orthorhombic Sn3PtLa4 [Pmm2]
functional: DFT (r2SCAN)
elastic modulus c44: 18.5 GPa
elastic modulus c55: 17.6 GPa
elastic modulus c66: 50.8 GPa

orthorhombic Pt6Ca2BP [Pmmn]
functional: DFT (r2SCAN)
worst-axis resistivity scaling figure of merit ρ0 × λ: 34.8 ×10⁻¹⁶ Ω m²

trigonal CaRb3As2O6 [P-3m1]
functional: hybrid DFT (HSE06)
theoretical band-gap energy: 0.0 eV

orthorhombic AuPd4La [Cmmm]
functional: DFT (r2SCAN)
elastic modulus c11: 192 GPa
elastic modulus c12: 114 GPa
elastic modulus c13: 93.3 GPa
elastic modulus c22: 210 GPa
elastic modulus c23: 91.4 GPa
elastic modulus c33: 232 GPa

orthorhombic Ga8Ir3Tb3 [Immm]
functional: DFT (r2SCAN)
number of 4p electrons per gallium atom in filled states: 2.2
band center ε_4p − EF of occupied Ga states: -3.49 eV

orthorhombic GaLa4Si3 [Pmm2]
functional: DFT (r2SCAN)
elastic modulus c11: 122 GPa
elastic modulus c12: 38.5 GPa
elastic modulus c13: 28.5 GPa
elastic modulus c22: 112 GPa
elastic modulus c23: 45.6 GPa
elastic modulus c33: 117 GPa

orthorhombic Ga6Co6Zr [Immm]
functional: DFT (r2SCAN)
EFG Vzz (Zr): -3.46 ×10²¹ V/m²
electric field gradient asymmetry η at the zirconium nucleus: 0.32
size of the Zr NMR quadrupolar coupling CQ: 14.7 MHz
highest-frequency Zr NQR line: 4.33 MHz

half-Heusler BiPtSc
functional: DFT (r2SCAN)
elastic modulus c11: 166 GPa
elastic modulus c12: 81.5 GPa
elastic modulus c44: 52.2 GPa

hexagonal Bi2RhHf6 [P-62m]
functional: DFT (r2SCAN)
volume: 22 A^3/atom

tetragonal HgAg2GeTe4 [I-42m]
functional: r²SCAN+rVV10
orbital-resolved DOS at EF for Ag 4d (eV⁻¹ per Ag atom): 0.009
orbital-resolved DOS at EF for Hg 5d (eV⁻¹ per Hg atom): 0.002
orbital-resolved DOS at EF for Ge 4s (eV⁻¹ per Ge atom): 0.001
orbital-resolved DOS at EF for Ge 4p (eV⁻¹ per Ge atom): 0.001
orbital-resolved DOS at EF for Te 5s (eV⁻¹ per Te atom): 0.00
orbital-resolved DOS at EF for Te 5p (eV⁻¹ per Te atom): 0.025

ZrVFe4 [F-43m]
functional: DFT (r2SCAN)
CIELAB lightness L*: 83
colour parameter a*: -3
b*: 8
chroma C*: 9

tetragonal Sn3PdCa [I4mm]
functional: DFT (r2SCAN)
reflectivity at 450 nm: 63 %
reflectivity at 550 nm: 60 %
reflectivity at 633 nm: 58 %
reflectivity at 650 nm: 58 %

triclinic AlInZnTe3Se [P1]
functional: r²SCAN+rVV10 shifted to the HSE06 gap
principal refractive index at 589 nm (57° from b): 3.05
refractive index at 589 nm at 10° to the c axis: 3.19
refractive index for 589 nm light polarised at an angle of 45° to the a-axis: 3.42

tetragonal Ru2UGd [P4/mmm]
functional: DFT (r2SCAN)
μ_Gd: 7.17 μB
μ_U: 1.52 μB
μ_Ru: -0.42 μB

Cs2Ag2MgBr6 [R-3m]
functional: r²SCAN+rVV10
energy offset between the first and second valence bands: 0.00 eV

CrTaO4 [I41md]
functional: r²SCAN+U
G: 115 GPa
E-modulus: 296 GPa
Poisson's ratio (μ): 0.29
density ρ: 7.54 g/cm³
K: 232 GPa
universal anisotropic index: 1.5
experiment: CrTaO4 (alloy, P42/mnm): shear modulus 107 GPa, Young's modulus 268 GPa, bulk modulus 181 GPa